Calculated properties

GeBiSbTe₄, atomically thin sheet | GGA-PBEsol (remark: doubtful) | electron affinity: 4.8 eV
Pb$_{3}$PSb (P2, No. 3), ordered, space group P2 | rSCAN (remark: doubtful: it includes the strain energy of another functional's geometry) | heat of formation: 0.2 eV atom⁻¹
alpha-tungsten hemicarbide (P$\bar{3}$m1, No. 164), (0001) in-plane biaxial strain of -1.6% | GGA-PBEsol | mean density of states in a window of roughly ±0.2 eV centred on E$_{F}$: 0.485 states/eV per atom | ⟨v$_{F}$⟩: 7.118 10⁵ m/s | energy relative to the unstrained structure: 8.745 meV/atom | average in-plane stress (tensile positive): -7.244 GPa
LuScO3 (R3m), +3% uniaxial strain along [0001] | GGA-PBEsol | lattice parameter a: 3.449 Å | c: 18.89 Å | D$_{calc}$: 6.855 g cm⁻³ | average nearest-neighbor distance: 2.085 Å | min. O–1NN distance: 1.997 Å | distance from O to its farthest first-shell neighbor: 2.293 Å
Y$_{2}$Sc$_{3}$N$_{5}$ (R$\bar{3}$m, No. 166), (0001) plane strained biaxially by +1%, remaining dimensions unchanged | WC | calculated band gap: 0.0 eV
zinc-blende ZnSe (F$\bar{4}$3m, No. 216) | DFT-LDA | calculated minimum direct energy gap: 1.070 eV; vs experiment: band gap = 2.82 eV
titanium(III) bromide (TiBr$_{3}$), 2D form | DFT-LDA | maximum site-projected spin moment: 0.832 μ_B
ThPb3 (Pm-3m) | SevenNet-0 (machine-learned potential) | G$_{H}$: 10.52 GPa | VRH-averaged elastic modulus E: 29.84 GPa | c$_{11}$: 66.08 GPa | c$_{12}$: 58.20 GPa | c$_{44}$: 19.79 GPa | Hill-averaged Poisson ratio: 0.418
Pb$_{3}$ZrTi$_{2}$O$_{9}$ (P4mm, No. 99), (001) in-plane biaxial strain of -2% | GGA-PBEsol | strain perpendicular to the (001) plane: 5.044 %
ordered HfS$_{0.4}$Se$_{1.6}$ (P3m1, No. 156) | HSE06@PBE | calculated band gap: 1.0 eV; vs experiment: HfS0.4Se1.6 (alloy, CdI2-type layered hexagonal, P-3m1): band gap = 1.35 eV (300 K, optical absorption)
wurtzite boron monophosphide, (0001) plane strained biaxially by +2%, remaining dimensions unchanged | GGA-PBE (remark: without LO-TO splitting) | ω$_{max}$(Γ): 771 cm-1; vs experiment: unstrained BP (zinc blende, F-43m): highest zone-centre phonon = 794 cm⁻¹ (300 K, Raman scattering)
FeB-type hafnium monosilicide, (001) in-plane biaxial strain of +1.5% | GGA-PBEsol | V/N: 17 Å3/atom; vs experiment: unstrained HfSi (Pnma): volume = 16.97 Å³/atom (diffraction)
TiSiN2O (P21), +4.5% biaxial strain in the (001) plane | r²SCAN (remark: doubtful) | energy relative to the unstrained structure: 32.98 meV/atom
WFeB (Fmmm, No. 69) | GGA-PBEsol | calculated band gap: 0.0 eV
K$_{2}$TaNbO$_{6}$ (P4/mmm, No. 123) | MS2 (remark: doubtful: it includes the strain energy of another functional's geometry) | energy per atom referenced to the Pm structure: 2.01 meV/atom
hafnium(III) nitride (HfN) (P6$_{3}$/mmc, No. 194) | MACE-MPA-0 (machine-learned potential) | heat of formation: -1.8 eV atom⁻¹; vs experiment: HfN (cubic, Fm-3m): formation enthalpy = -88.24 kcal/mol
TiAgAl$_{2}$ (P4/mmm, No. 123), pressurized to 6 GPa | GGA-PBE | lattice parameter a: 4.056 Å | c: 3.763 Å | D$_{calc}$: 5.626 g cm⁻³ | average nearest-neighbor distance: 2.766 Å | min. Ti–1NN distance: 2.766 Å | distance from Ti to its farthest first-shell neighbor: 2.868 Å
Na$_{2}$MnNiO$_{4}$ (I$\bar{4}$m2, No. 119), (100) in-plane biaxial strain of -1.6% | GGA-PBE | mean density of states in a window of roughly ±0.2 eV centred on E$_{F}$: 0.260 states/eV per atom | electron spin polarization in an energy window around E$_{F}$: 25.35 % | maximum site-projected spin moment: 3.336 μ_B
ordered BeTe$_{0.5}$S$_{0.5}$ (P$\bar{4}$m2, No. 115) | TASK | m$_{h}$* (harmonic average over directions): 0.341 mₑ
lithium alanate (LiAlH$_{4}$) (P$\bar{4}$3m, No. 215), (110) in-plane biaxial strain of +1.5% | MACE-MPA-0 (machine-learned potential) | V/N: 12 Å3/atom; vs experiment: unstrained LiAlH4 (P21/c): volume = 11.47 Å³/atom (diffraction)
AlB$_{5}$P$_{6}$ (Amm2, No. 38), pressurized to 2 GPa | GFN1-xTB (tight binding) | V/N: 16 Å3/atom
BaCu$_{2}$Se$_{2}$ (I4/mmm, No. 139) | HSE03 | calculated minimum direct energy gap: 1.089 eV; vs experiment: BaCu2Se2 (Pnma): band gap = 1.8 eV (powder, 295 K, diffuse reflectance)
W$_{2}$Mo$_{2}$S$_{7}$Se (P3m1, No. 156) | HSE06@PBE | calculated band gap: 1.3 eV
KSrCO$_{3}$F (P$\bar{6}$m2, No. 187), ε_[0001] = +4.5%, uniaxial | r²SCAN | static dielectric constant κ: 11
ordered W$_{0.5}$Mo$_{0.5}$Se$_{2}$, 2D form, uniaxial strain of +1.5% in the sheet plane, transverse to the shortest primitive vector, no Poisson relaxation | GGA-PBE | ionization potential: 5.2 eV
SrAl$_{2}$ZrO$_{6}$ (P4/mmm, No. 123) | r²SCAN | lattice parameter a: 3.683 Å | c: 7.376 Å | D$_{calc}$: 5.456 g cm⁻³ | average nearest-neighbor distance: 1.979 Å
TaNbV (Imma), -2.25% biaxial strain in the (001) plane | rSCAN (remark: doubtful: the average over energy may be far from the value at the Fermi level itself, and can even change the other way) | mean density of states in a window of roughly ±0.2 eV centred on E$_{F}$: 0.896 states/eV per atom
titanium disulphide (TiS$_{2}$), 2D form | r²SCAN | calculated minimum direct energy gap: 0.645 eV
MnZnO$_{2}$ (P3m1, No. 156), without spin polarization | GGA-PBE (remark: doubtful: it includes the strain energy of another functional's geometry) | energy difference ΔE with respect to the ferromagnetically initialised state: 1647 meV per Mn atom
Ti3Ag (Pm-3m) | GGA-PBEsol (remark: doubtful) | ⟨v$_{F}$⟩: 1.695 10⁵ m/s
nickel monoaluminide (NiAl) (R$\bar{3}$m, No. 166), (0001) plane strained biaxially by +1.6%, remaining dimensions unchanged | PET-OMat-S (machine-learned potential) | energy relative to the unstrained structure: 5.581 meV/atom | average in-plane stress (tensile positive): 4.309 GPa
RbBiO$_{2}$ (C2/c, No. 15) | GGA-PBE | mean bond length between the Rb site and its 6 nearest neighbours: 3.019 Å